DFT results

monoclinic LiAgCoF4 (space group P2) by PBE+U => volume per atom 14 A^3/atom
HfNiSi (space group F-43m), -2.25% biaxial strain in the (001) plane by PBEsol => volume per atom 15 A^3/atom
tetragonal ordered BaZr0.5Ti0.5O3 (space group P4/mmm), (100) in-plane biaxial strain of +3% by PBE => volume per atom 15 A^3/atom
hexagonal Nb3Al3C5 (space group P63/mmc) by r²SCAN => volume per atom 11 A^3/atom
tetragonal Y2NiGa8 (space group P4/mmm) by PBE => volume per atom 18 A^3/atom
monoclinic FeAl3O6 (space group Pc) by PBE+U => volume per atom 9 A^3/atom
C14 Laves phase ZrRu2 by PBEsol => volume per atom 16 A^3/atom; vs lab value: volume = 16.23 Å³/atom (diffraction)
Mg2ZnO3 (space group P-3m1), +0.8% uniaxial strain along [1-100] by PBE => volume per atom 10 A^3/atom
monoclinic ordered MoSi0.5Ge1.5 (space group Pm), (001) in-plane biaxial strain of +2% by PET-OMat-S (machine-learned potential) => volume per atom 16 A^3/atom
cubic EuTiO3, (110) in-plane biaxial strain of +1.2% by SevenNet-0 (machine-learned potential) => volume per atom 12 A^3/atom; vs lab value: unstrained EuTiO3 (Pm-3m): volume = 11.91 Å³/atom (diffraction)
RuCo3Si4 (space group R3), -3% uniaxial strain along [1-100] by SevenNet-0 (machine-learned potential) => volume per atom 11 A^3/atom
rhombohedral Hf2CSi (space group R-3m) by PBE => volume per atom 16 A^3/atom
trigonal ordered Si1.5Ge0.5C (space group P3m1) by MACE-MPA-0 (machine-learned potential) => volume per atom 13 A^3/atom
monoclinic CuCr2S4 (space group P2/m) by PBEsol => volume per atom 16 A^3/atom; vs lab value: CuCr2S4 (Fd-3m): volume = 16.88 Å³/atom (diffraction)
tetragonal LaYN2 (space group P4/mmm) by PET-OMat-S (machine-learned potential) => volume per atom 17 A^3/atom
triclinic KV4Mn3O12 (space group P1) by PBE+U => volume per atom 11 A^3/atom